compound	symmetry	case	functional	volume [Å³ per atom]	expt.
rhombohedral Zn2Hg2SSe3	#160	-	LDA+U	23.5	-
monoclinic Si2Se3S	#5	-	r²SCAN	25.4	-
trigonal Hg3SSe2	#156	-	Stillinger-Weber (force field)	27.1	-
rhombohedral Sc2GeS4	#166	-	rVV10	23.3	-
monoclinic Y10PN	#10	+3% (001) biaxial strain	r²SCAN	30.6	-
tetragonal Zr-Pt-Ag-Au compound Zr8Pt2AgAu	#139	-	HSE06	20.6	-
orthorhombic Ru2Mn2YLaP4	#21	-	PBEsol	15.3	-
trigonal Ga2Tl2S3Te	#156	pressurized to 2 GPa	LDA	24.1	-
monoclinic Sn2W2Te5Se3	#6	-	optB88-vdW	29.7	-
tetragonal Pt4GeSi	#99	-	HSE06	15.3	-
cubic Cu-Al compound CuAl	#221	+1.6% (001) biaxial strain	HSE06	13.3	unstrained CuAl (C2/m): volume = 14.03 Å³/atom (diffraction)
cubic Be4SeO3	#215	-	LDA	8.9	-
MgHfZnGa	Pmmm	+1.5% biaxial strain in the (010) plane	AM05	17.4	-
Ga3AlAs2Sb2	Pmm2	-	r²SCAN	25.8	-
cubic Lu3SnC (lutetium tin carbide)	#221	-	r²SCAN	21.1	-
CdIn2TeSSe2	P1	-	r2SCAN+D3(BJ)	29.6	-